Calculated properties

Compound	Space group	System	expt.	Method	Remark	Volume [Å³ per atom]
Hg<sub>4</sub>ZnS<sub>4</sub>Te	Imm2	-	-	PET-MAD-S 1.6 (machine-learned potential)	-	26.3
Cd3IrAu2	P4/mmm	-	-	HSE06	-	18.0
TiRuGa	P-62m	-	-	MS0	-	14.5
PtPdNi<sub>2</sub>Si<sub>2</sub>	P4mm	-0.8% uniaxial strain parallel to [001]	-	r²SCAN	-	12.6
BaZnO2	P3121	-3% uniaxial strain along [1-100]	unstrained BaZnO2 (P3121): volume = 17.00 Å³/atom (diffraction)	HSE06	-	16.7
As<sub>2</sub>S<sub>2</sub>Se	R-3m	-	-	LDA	-	19.9
BiTeF	P3m1	+0.8% uniaxial strain parallel to [11-20]	-	LDA	doubtful: it relaxed to a cell whose proportions differ from the given one's by over 8%	23.0
BaMg3	Pmmm	-	-	PET-OMat-S (machine-learned potential)	-	31.6
Cd<sub>3</sub>S<sub>2</sub>Te	P3m1	-	-	PET-OMat-S+D3(BJ) (machine-learned potential)	-	28.1
HfNbF<sub>6</sub>	Fm-3m	-	-	PBEsol	doubtful: a missing or small moment may come from starting with too little spin, or none	17.6
KNa<sub>2</sub>TlBrCl<sub>3</sub>	Pm	-	-	r²SCAN	-	28.0
PtRh<sub>2</sub>Cd	Cmmm	-	-	r²SCAN	-	15.2
TiNb<sub>2</sub>RuN<sub>4</sub>	Pmm2	-	-	HISS	-	10.5
Cu<sub>2</sub>Ga<sub>2</sub>Sn	P-3m1	-	-	PET-OMat-S (machine-learned potential)	-	18.2
AgIrS<sub>2</sub>	P-3m1	-	-	HSE06	-	17.6
Y<sub>2</sub>ZrRh<sub>3</sub>	P-3m1	-	-	PET-OMat-S (machine-learned potential)	-	19.4